- GeSc2Se4, 2D form, biaxially strained in plane by +0.75%: vdW-DF-C09 (remark: doubtful) CBM depth below vacuum 4.96 eV
- tetragonal BaTiO3 [P4mm], under biaxial strain of -2.4% in the (001) plane: rigid-ion Morse (force field) (remark: doubtful: it relaxed to a cell whose proportions differ from the given one's by over 8%) atomic volume 12.6 Å³ per atom [measured: unstrained BaTiO3 (P4mm): volume = 12.81 Å³/atom (298 K, diffraction)]
- Pb2SnTiO6 [R3m], under biaxial strain of -2% in the (0001) plane: PET-OMAD-S (machine-learned potential) strain energy per atom 9.377 meV per atom, average of the two in-plane principal stresses (tension taken as positive) -5.933 GPa
- calcite-type FeBO3 [R-3c]: r²SCAN (remark: not the ground state) largest atomic spin magnetic moment 4.028 μB [measured: ordered moment = 4.7 μB (for Fe, 77 K)]
- TiTaAl6 [C2/m], under biaxial strain of -2% in the (001) plane: PBEsol atomic volume 15.1 Å³ per atom
- Ga5As3Sb2 [R3m]: PBE atomic volume 26.2 Å³ per atom
- TiGeSiO6 [P2], -1% [010] uniaxial strain: PBEsol calculated minimum direct band gap 4.359 eV
- As2S3, 2D form: RPBE+D3 CBM depth below vacuum 4.51 eV
- defect chalcopyrite CdGa2Se4, under biaxial strain of -1% in the (001) plane: PBEsol calculated energy gap 1.34 eV [measured: unstrained CdGa2Se4 (defect chalcopyrite, I-4): band gap = 2.43 eV (298 K)]
- Cu3S2Se [P-6m2]: PBE formation energy per atom -0.12 eV per atom
- In2AlGaO6 [Cm]: PBEsol calculated energy gap 1.44 eV
- A15 Mo3Os, under biaxial strain of +2.4% in the (001) plane: PBE lowest optical phonon frequency at Γ (imaginary shown as negative) 80.80 cm-1